Calculated properties

Q: What does PET-OMat-S (machine-learned potential) give for tetragonal TaTiRu4Rh2 [P4/mmm]?
A: The ΔHf is -0.32 eV per atom.

Task: estimate the HSE06 result for Ag2ZnSnTe4 [I-4].
Answer: ΔHf -0.34 eV per atom

Q: What does PBEsol give for trigonal RbKNaRhH6 [P3m1]?
A: The ΔHf is -0.37 eV per atom.

Task: estimate the HSE06 result for orthorhombic La2NiCu [Amm2].
Answer: ΔHf -0.23 eV per atom

Task: estimate the r2SCAN result for cubic NiAlGe [F-43m].
Answer: ΔHf -0.42 eV per atom

Task: estimate the SCAN result for tetragonal AuNiSn [P4/nmm] (remark: doubtful: it includes the strain energy of another functional's geometry).
Answer: ΔHf -0.14 eV per atom

Q: What does PBEsol give for trigonal ordered Mg0.125Cd0.25Zn0.625O [P3m1]?
A: The ΔHf is -1.47 eV per atom.

Q: What does r2SCAN give for rhombohedral Ca3Zn3BiP2H3 [R3]?
A: The ΔHf is -0.70 eV per atom.

Task: estimate the TPSS result for tetragonal Y3PdGa2 [P4/mmm] (remark: doubtful: it includes the strain energy of another functional's geometry).
Answer: ΔHf -0.72 eV per atom

Q: What does optB88-vdW give for orthorhombic YGaAl2N4 [Pmm2]?
A: The ΔHf is -1.46 eV per atom.

Task: estimate the r²SCAN+SOC result for tetragonal BaAl2PtAu [I4mm].
Answer: ΔHf -0.83 eV per atom

Task: estimate the r2SCAN result for trigonal CTiV [P3m1] (3 + 3 superlattice).
Answer: ΔHf -0.63 eV per atom

Q: What does PBEsol+D3(BJ) give for HgCd4SeTe4 [R3m] (remark: doubtful: it includes the strain energy of another functional's geometry)?
A: The ΔHf is -0.24 eV per atom.

Q: What does WC give for monoclinic Sc4Zr2Pd5Pt [C2/m] (remark: doubtful: it includes the strain energy of another functional's geometry)?
A: The ΔHf is -0.87 eV per atom.

Q: What does LDA give for tetragonal Rb2AgZrOF5 [I4mm]?
A: The ΔHf is -2.93 eV per atom.

Task: estimate the HSE06 result for trigonal HfNb3Ti2N6 [P3m1].
Answer: ΔHf -1.48 eV per atom

Task: estimate the HSE06 result for rhombohedral ordered AlP0.2Sb0.8 [R3m].
Answer: ΔHf -0.32 eV per atom

Q: What does MS-B86bl give for tetragonal HfLu2Au [P4/mmm]?
A: The ΔHf is -0.39 eV per atom.

Q: What does HSE06 give for orthorhombic IrCoGeSi [Pmn21]?
A: The ΔHf is -0.39 eV per atom.

Q: What does r²SCAN+D4 give for monoclinic LaSeO3F [P21/m]?
A: The ΔHf is -2.56 eV per atom.

Q: What does optB88-vdW give for trigonal Ti2SnS5Se [P3m1]?
A: The ΔHf is -1.11 eV per atom.

Q: What does r2SCAN give for rhombohedral MgSiO3 [R32]?
A: The ΔHf is -2.90 eV per atom.
Measurements on MgSiO3 (Pbca) find a formation enthalpy of -1546 kJ/mol (298.15 K, critical evaluation of calorimetric and phase-equilibrium data).

Task: estimate the PBEsol result for orthorhombic ordered Ni3Sb0.5As0.5 [Cmmm].
Answer: ΔHf -0.15 eV per atom

Task: estimate the HSE06 result for MgGeSe3 [R-3].
Answer: ΔHf -0.56 eV per atom